Compound, Space group, System, expt., Method, Remark, Volume [Å3/atom]
Ge3 Si3 Sn2, No. 8, -, -, SG4, -, 24.1
Mo1 Nb1 S1 Se3, No. 156, -, -, rVV10, -, 21.4
Mg2 S3 Se1 Zn2, No. 6, uniaxial strain ε = +0.8% along [010], -, PET-MAD-S 1.6 (machine-learned potential), -, 22.0
Cs1 H2 O3 P1 S1, No. 8, -, -, PBEsol, -, 16.4
Ga1 In4 Sb5, No. 160, -, -, PBEsol, -, 33.4
Mo3 N2 W1, No. 25, uniaxial strain ε = +2% along [001], -, PET-OMat-S (machine-learned potential), -, 12.2
K2 O5 S2, No. 11, "biaxial ε_∥ = -2.25%, (001) plane", unstrained K2 O5 S2 (P21/m): volume = 17.50 Å³/atom (diffraction), HSE06, -, 18.1
Cd1 Mg2 Te4 Zn1, No. 82, -, -, PBEsol, -, 32.1
NaTl-type LiAl, -, -, -, r²SCAN, -, 15.9
Nb3Rh, Fm-3m, -, Nb3Rh (Pm-3n): volume = 16.73 Å³/atom (diffraction), PBEsol, -, 16.3
Bi1 Br2 I4 K2 Tl1, No. 1, -, -, PBEsol+D3(BJ), doubtful: it relaxed to a cell whose proportions differ from the given one's by over 8%, 39.7
Bi1 S6 Sb3, No. 8, 1.5 GPa, -, PET-OMAD-S+D3(BJ) (machine-learned potential), -, 22.5